Simulation summary

1. LiN3 (R-3m, no. 166): SevenNet-l3i5+D3(BJ) (machine-learned potential) volume per atom 10.9 Å^3/atom
2. TiS2 (Pbcn): MACE-MPA-0 (machine-learned potential) volume per atom 19.5 Å^3/atom; vs lab value: TiS2 (C2/m): volume = 39.12 Å³/atom (diffraction)